formula	symmetry	system	functional	remark	result	experimental value
GaAsO4	C2221	(110) surface, 5.0 Å film	LDA	-	conduction band minimum below the vacuum level 5.1 eV	-
I5Na4Tl	Immm	Li-on-Na substitution (LiNa) (site 1 of 2), on 1 of 12 sublattice sites	N12-SX	-	computed widest gap in the density of states around E_F 3.831 eV; computed energy gap between occupied and unoccupied states 3.831 eV	-
La4AuBr5	C2/m	(010) surface, 8.1 Å film	vdW-DF2	doubtful: it includes the strain energy of another functional's geometry	surface energy σ 0.6 J/m2	-
Sr3Zn2Sn4	C2/m	-	HSE06	-	average DOS within approximately ±0.2 eV of the Fermi level 0.183 states/eV per atom	-
MoReS8W2	Imm2	-	rVV10	doubtful: the average over energy may be far from the value at the Fermi level itself, and can even change the other way	average DOS within approximately ±0.4 eV of the Fermi level 0.263 states/eV per atom	-
L12-ordered Au3Cu	-	Rh-on-Au substitution (RhAu), on 1 of 24 sublattice sites	r2SCAN	-	average DOS within approximately ±0.4 eV of the Fermi level 0.282 states/eV per atom	-
V13Cr3	Amm2	-	HSE12s	-	average DOS within approximately ±0.4 eV of the Fermi level 1.096 states/eV per atom	-
Pt2Se3S	P-3m1	-	LDA	doubtful: it includes the strain energy of another functional's geometry	excess enthalpy over a mechanical mixture of P-3m1 PtSe2 and P-3m1 PtS2 6.863 meV per atom	-
AlLaPd4	Cmmm	neutral native La interstitial (La(i)), 36-atom supercell, referenced to the pure elements	BLYP	doubtful: it includes the strain energy of another functional's geometry	formation enthalpy 3.4 eV	-
LuO6ScY2	P-6m2	-	r2SCAN+D3(BJ)-ATM	-	electron effective mass 0.93 m_e	-
Ni2CuIn	I-4m2	(100) surface, 9.3 Å film	r2SCAN	-	mean NN distance 2.535 Å; distance between the top and bottom atomic planes of the slab 7.899 Å; minimum atomic pair distance r_min 2.479 Å	-
Ag2Al2TeSe3	Fmm2	-	r2SCAN	doubtful	harmonic average of the effective mass of holes over crystal directions 0.704 m_e	-
HfN2NbZr	R3m	-	PBEsol+DMFT	-	largest lasting magnetic moment of any d shell in the paramagnetic regime 0.090 μB; maximum equal-time d-shell moment 1.682 μB	-
AsCdGeP	Cc	(010) slab, d_slab = 12.4 Å	PBEsol	-	surface energy σ 0.6 J/m2	-
zinc selenide	Fm-3m	-	PBEsol	-	cell volume per atom 18 Å3/atom	ZnSe (F-43m): volume = 22.55 Å³/atom (diffraction)
Bi3SbTi4	R3	-	LDA	-	average DOS within approximately ±0.4 eV of the Fermi level 0.737 states/eV per atom	-
wurtzite aluminum antimonide	-	-	r2SCAN	-	Voigt–Reuss–Hill shear modulus 31.91 GPa; modulus of elasticity (Hill average) 80.41 GPa; elastic stiffness constant C11 102.6 GPa; elastic stiffness constant C12 37.41 GPa; elastic stiffness constant C13 25.73 GPa; elastic stiffness constant C33 119.8 GPa	AlSb (F-43m): shear modulus = 31.9 GPa; AlSb (zincblende, F-43m): Young's modulus = 79.4 GPa (isotropic polycrystal average)
InNi4Y	F-43m	neutral N interstitial (N(i)), supercell of 24 atoms	r2SCAN	-	maximum displacement of a host atom from its unrelaxed position 0.468 Å	-
NiPdSn4	P2_1/c	(010) slab, d_slab = 3.5 Å	r2SCAN+rVV10	doubtful: it includes the strain energy of another functional's geometry	surface energy σ 0.9 J/m2	-
C4MoTi4	I4/m	-	PBEsol+DMFT	-	largest lasting magnetic moment of any d shell in the paramagnetic regime 0.163 μB; maximum equal-time d-shell moment 1.749 μB; quasi-particle mass in units of the bare band mass 1.109	-
AgAuCl6Fr2	I4/mmm	(100) slab, d_slab = 3.6 Å	HISS	-	conduction band minimum below the vacuum level 4.4 eV	-
Ca2CdAsSb	Cmc21	(100) surface, 8.8 Å film	HSE06	-	computed band gap 1.1 eV	-
Ag2GeHgS4	I-42m	-	r2SCAN	-	computed widest gap in the density of states around E_F 0.545 eV; computed energy gap between occupied and unoccupied states 0.545 eV	-
Ag3Al3Co	R3m	(11-20) slab, d_slab = 5.7 Å	r2SCAN	doubtful: the cells may differ in a second way, such as a distortion that only some of them made, so their differences needn't come from the stated change	average DOS within approximately ±0.2 eV of the Fermi level 0.319 states/eV per atom; spin polarisation in the vicinity of the Fermi level -11.27 %	-
O8Se2SrU	P-1	neutral missing O atom (VO) (site 2 of 8), 24-atom supercell, referenced to the pure elements	HSE06	doubtful: it includes the strain energy of another functional's geometry	formation enthalpy 3.6 eV	-
Al2Sc	Cmmm	neutral native Al interstitial (Al(i)), supercell of 72 atoms	r2SCAN	-	average DOS within approximately ±0.4 eV of the Fermi level 0.377 states/eV per atom	-
manganese	P6_3/mmc	Ni on a lattice site (NiMn) (site 1 of 2), 16.7% Ni substitution	HSE06	doubtful: the average over energy may be far from the value at the Fermi level itself, and can even change the other way	average DOS within approximately ±0.4 eV of the Fermi level 0.764 states/eV per atom	-
Ga3PtZr2	P6_3/mmc	neutral missing Pt atom (VPt), supercell of 36 atoms	HSE06	-	average DOS within approximately ±0.4 eV of the Fermi level 0.611 states/eV per atom	-
Al5Co2Ir2Ni	-	slab model of the (110) surface, t_film ≈ 8 Å, surface ∥ parent {101}_tet, Ag replacing the outermost Al	LDA	-	net magnetic moment μ 0.1 μB per atom	-
AlY2Zn	Amm2	neutral missing Zn atom (VZn), 24-atom supercell, referenced to the pure elements	r2SCAN	-	formation enthalpy 1.8 eV	-
Au5In9Sn	Cm	Zn-on-Au substitution (ZnAu) (site 1 of 5), on 1 of 15 sublattice sites	MACE-MPA-0 (machine-learned potential)	-	ΔE_sub 0.8 eV	-
GaIr3Si4Y2	C222	Pb-on-Si substitution (PbSi) (site 3 of 3), on 1 of 12 sublattice sites	MACE-MPA-0 (machine-learned potential)	-	ΔE_sub 1.7 eV	-